zircon-type yttrium arsenate (I41/amd) was studied in vdW-DF-cx, where its atomic volume equals 13.1 Å³/atom. In the lab, YAsO4 (I41/amd) shows a volume of 12.40 Å³/atom (diffraction).

rhombohedral sodium metaborate (NaBO2) (R-3c) was studied in r2SCAN0, where its atomic volume equals 10.6 Å³/atom. In the lab, it shows a volume of 11.08 Å³/atom (diffraction).